Pd3 V1 (space group P6_3/mmc, #194)
functional: r2SCAN
incompressibility: 176 GPa
experiment: Pd3 V1 (I4/mmm): bulk modulus 180.3 GPa (ultrasonic sound velocities at 10 MHz)

C6Br6 (space group P21/c)
functional: HSE06+D3(BJ)
V/N: 20.8 A^3/atom

mercury tungstate (HgWO4) (space group C2/c, #15)
functional: HSE06+BSE
E_B of the lowest-lying direct exciton: 0.722 eV
excitation energy of the lowest-lying bright excitonic state: 3.396 eV
n(589 nm) with excitonic effects: 2.312

alpha-oxygen (space group C2/m, #12), uniaxial [010] strain of +2%, laterally clamped
functional: rVV10
remark: doubtful: a reported test of magnetic order or of stability may not show what is said of it
total magnetic moment per atom: 1.00 μB per atom

niobium phosphide (NbP) (space group I4_1md, #109)
functional: SevenNet-l3i5 (machine-learned potential)
incompressibility: 193 GPa
experiment: bulk modulus 207 GPa (synchrotron XRD in a diamond anvil cell)

Ga2 Ir2 Pb1 (space group P6_3/mmc, #194)
functional: r²SCAN+rVV10
V/N: 18.4 A^3/atom

Cr3 Sn1 (space group Pm-3n, #223), lattice parameters set to Cr3Al values
functional: r2SCAN
computed bandgap energy: 0.00 eV

hexagonal perovskite barium nickelate, (0001) in-plane biaxial strain of +2%
functional: MN15-L
remark: doubtful
m_e*: 1.51 mₑ